First-principles data

formula; symmetry; theory; remark; result; measured
AuSb3; #229; r2SCAN+rVV10; -; volume 25 Å³ per atom; volume = 28.09 Å³/atom (diffraction)
Rb2S4Te; #12; r2SCAN+rVV10; -; volume 29 Å³ per atom; -
RbCaBr3; Pnma; r2SCAN+rVV10; without LO-TO splitting; top optical phonon 221 cm⁻¹; -
NaO6TeV; #143; r2SCAN+rVV10; -; computed band gap 2.1 eV; -